{"formula": "AlCd4GaPd2", "sg": "P-6m2, No. 187", "case": "+2.4% (0001) biaxial strain", "xc": "r2SCAN", "density of states within about 0.2 eV of the Fermi level [states/eV per atom]": 0.240, "mean in-plane stress, positive in tension [GPa]": 4.523}
{"formula": "CuIr", "sg": "Pm-3m, No. 221", "xc": "HSEsol", "density of states within about 0.2 eV of the Fermi level [states/eV per atom]": 0.419, "spin polarisation near the Fermi level [%]": -21.65, "largest spin moment on one atom [μB]": 0.949}
{"formula": "B2Ir3U", "sg": "P6/mmm, No. 191", "case": "+1.5% axial strain in the [0001] direction", "xc": "OFR2", "density of states within about 0.2 eV of the Fermi level [states/eV per atom]": 0.706, "spin polarisation near the Fermi level [%]": 64.33, "largest spin moment on one atom [μB]": 1.991}
{"formula": "Mn5Sc", "sg": "P6/mmm, No. 191", "case": "at the lattice parameters of ScCo5", "xc": "r2SCAN", "density of states within about 0.2 eV of the Fermi level [states/eV per atom]": 1.472, "spin polarisation near the Fermi level [%]": 55.68, "largest spin moment on one atom [μB]": 1.115}
{"formula": "In3Pt4Y2", "sg": "P-3m1, No. 164", "case": "at the lattice parameters of Y2Co4In3", "xc": "AM05", "density of states within about 0.2 eV of the Fermi level [states/eV per atom]": 0.409}
{"formula": "Zr2V2B3", "sg": "C2/m", "case": "+1% biaxial strain in the (010) plane", "xc": "AM05", "density of states within about 0.2 eV of the Fermi level [states/eV per atom]": 0.701}
{"formula": "CdPbSnTe3", "sg": "P3m1, No. 156", "case": "+1.2% (0001) biaxial strain", "xc": "PBEsol", "density of states within about 0.2 eV of the Fermi level [states/eV per atom]": 0.080, "energy relative to the unstrained cell [meV/atom]": 1.607, "mean in-plane stress, positive in tension [GPa]": 0.713}
{"formula": "In4GeTe3", "sg": "I4/mmm", "xc": "r2SCAN", "density of states within about 0.2 eV of the Fermi level [states/eV per atom]": 0.298}
{"formula": "Al2B3N4As", "sg": "Imm2", "xc": "HSE06+D3(BJ)", "density of states within about 0.2 eV of the Fermi level [states/eV per atom]": 0.065}
{"formula": "Fe3Sn", "sg": "P6_3/mmc, No. 194", "case": "+0.5% axial strain in the [1-100] direction", "xc": "r2SCAN", "density of states within about 0.2 eV of the Fermi level [states/eV per atom]": 0.528, "spin polarisation near the Fermi level [%]": -30.15, "largest spin moment on one atom [μB]": 2.615, "measured": "unstrained Fe3Sn (P63/mmc): ordered moment = 2.2 μB (for Fe, saturation magnetisation)"}
{"formula": "SrNiCuAu", "sg": "Pm", "xc": "PBEsol", "density of states within about 0.2 eV of the Fermi level [states/eV per atom]": 0.468}
{"formula": "MnNiSi4", "sg": "P4/mmm", "xc": "PBEsol", "remark": "doubtful", "density of states within about 0.2 eV of the Fermi level [states/eV per atom]": 0.496}
{"formula": "ordered Hf0.5Ti2.5C2", "sg": "P3m1, No. 156", "case": "at 12 GPa", "xc": "HSE06", "density of states within about 0.2 eV of the Fermi level [states/eV per atom]": 0.196}
{"formula": "AuSbSe", "sg": "C2/m", "case": "on the lattice of AuSbTe", "xc": "rMGGAC", "density of states within about 0.2 eV of the Fermi level [states/eV per atom]": 0.183}
{"formula": "LaBi", "sg": "P4/mmm", "case": "at 6 GPa", "xc": "TM", "density of states within about 0.2 eV of the Fermi level [states/eV per atom]": 0.481}
{"formula": "Ti2ZnN", "sg": "R-3m", "case": "+2.4% uniaxial strain along [1-100], other dimensions held", "xc": "PBEsol", "density of states within about 0.2 eV of the Fermi level [states/eV per atom]": 0.679, "mean Fermi velocity [10⁵ m/s]": 2.767, "energy relative to the unstrained cell [meV/atom]": 6.240, "uniaxial stress, positive in tension [GPa]": 6.521}